Experiment gives Ni3V2O8 (Cmce) a highest zone-centre phonon of 885 cm⁻¹ (orthorhombic Kagome-staircase, powder, 300 K, FTIR transmission). When Ni3V2O8 (Cmce) is calculated with r²SCAN+U, the band strength A of the most intense infrared absorption is 2530 km/mol per formula unit, the ΣI_IR/V (all modes) is 76.30 km/mol per Å³, the relative contribution of the strongest band to the total infrared intensity is 24 % and the highest Γ-point phonon frequency without LO–TO splitting is 891 cm^-1.
Measurements on CuCo2O4 (alloy, Fd-3m) find a highest zone-centre phonon of 681 cm⁻¹ (Raman at room temperature). We ran r²SCAN+U on tetragonal CuCo2O4 (I41/amd, no. 141) and found that its band strength A of the most intense infrared absorption is 1057 km/mol per formula unit, its ΣI_IR/V (all modes) is 47.71 km/mol per Å³, its relative contribution of the strongest band to the total infrared intensity is 34 % and its highest Γ-point phonon frequency without LO–TO splitting is 707 cm^-1.